compound; symmetry; measured; functional; result
orthorhombic dicalcium silicide; -; -; Boltzmann equation in r2SCAN; "fraction of the phonon thermal conductivity carried by interband tunneling at room temperature (r2SCAN BTE) 11.76 %; κL,max/κL,min at room temperature (r2SCAN, BTE) 1.14; κ_lat along the lowest-conductivity axis (T = 300 K, BTE, r²SCAN) 2.22 W/m-K; average relative linewidth ⟨Γ/ω⟩ at room temperature from the r2SCAN phonon Boltzmann equation 2.15 %; lattice thermal conductivity (κxx + κyy + κzz)/3 at room temperature in r2SCAN 2.42 W/m-K"
Gd3InO6; R-3, #148; -; Boltzmann equation in r2SCAN; "fraction of the phonon thermal conductivity carried by interband tunneling at room temperature (r2SCAN BTE) 4.21 %; average relative linewidth ⟨Γ/ω⟩ at room temperature from the r2SCAN phonon Boltzmann equation 1.73 %"
In2AlN3; Cmc2_1, #36; -; Boltzmann equation in r2SCAN; "fraction of the phonon thermal conductivity carried by interband tunneling at room temperature (r2SCAN BTE) 0.00 %; κL,max/κL,min at room temperature (r2SCAN, BTE) 1.17; κ_lat along the lowest-conductivity axis (T = 300 K, BTE, r²SCAN) 44.94 W/m-K; mean relative phonon linewidth at room temperature (r2SCAN) 0.4 %; lattice thermal conductivity (κxx + κyy + κzz)/3 at room temperature in r2SCAN 49.53 W/m-K"
CdAl4As4S; R3m; -; Boltzmann equation in r2SCAN; "fraction of the phonon thermal conductivity carried by interband tunneling at room temperature (r2SCAN BTE) 0.47 %; κL,max/κL,min at room temperature (r2SCAN, BTE) 2.94; κ_lat along the lowest-conductivity axis (T = 300 K, BTE, r²SCAN) 8.72 W/m-K; average relative linewidth ⟨Γ/ω⟩ at room temperature from the r2SCAN phonon Boltzmann equation 0.53 %; average κL at room temperature (BTE, r2SCAN) 20.01 W/m-K; average lattice thermal conductivity at room temperature for a grain size of 20 nm (r2SCAN) 4.38 W/m-K"
zinc blende ZnS; F-43m, #216; thermal conductivity = 0.27 W/(cm K) (cubic, 300 K); Boltzmann equation in r2SCAN; "fraction of the phonon thermal conductivity carried by interband tunneling at room temperature (r2SCAN BTE) 1.07 %; κL,max/κL,min at room temperature (r2SCAN, BTE) 1.00; κ_lat along the lowest-conductivity axis (T = 300 K, BTE, r²SCAN) 35.96 W/m-K; average relative linewidth ⟨Γ/ω⟩ at room temperature from the r2SCAN phonon Boltzmann equation 1.79 %; average κL at room temperature (BTE, r2SCAN) 35.96 W/m-K; average lattice thermal conductivity at room temperature for a grain size of 20 nm (r2SCAN) 4.52 W/m-K"
m-gallium(II) telluride; -; thermal conductivity = 8 W/(m K) (single crystal, 300 K, laser flash); Boltzmann equation in r2SCAN+rVV10; "fraction of the phonon thermal conductivity carried by interband tunneling at room temperature (r2SCAN BTE) 0.89 %; κL,max/κL,min at room temperature (r2SCAN, BTE) 8.83; κ_lat along the lowest-conductivity axis (T = 300 K, BTE, r²SCAN) 1.16 W/m-K; average relative linewidth ⟨Γ/ω⟩ at room temperature from the r2SCAN phonon Boltzmann equation 0.82 %; average κ_lat (r2SCAN+vdW, 300 K) 5.38 W/m-K"
CuIn3P2Te2; P-4m2, #115; -; Boltzmann equation in r2SCAN; "fraction of the phonon thermal conductivity carried by interband tunneling at room temperature (r2SCAN BTE) 0.42 %; κL,max/κL,min at room temperature (r2SCAN, BTE) 1.68; κ_lat along the lowest-conductivity axis (T = 300 K, BTE, r²SCAN) 7.57 W/m-K; average relative linewidth ⟨Γ/ω⟩ at room temperature from the r2SCAN phonon Boltzmann equation 0.74 %; lattice thermal conductivity (κxx + κyy + κzz)/3 at room temperature in r2SCAN 11.0 W/m-K"
AgZn2InPo4; I-42m, #121; -; Boltzmann equation in r2SCAN; "fraction of the phonon thermal conductivity carried by interband tunneling at room temperature (r2SCAN BTE) 3.00 %; average relative linewidth ⟨Γ/ω⟩ at room temperature from the r2SCAN phonon Boltzmann equation 2.20 %"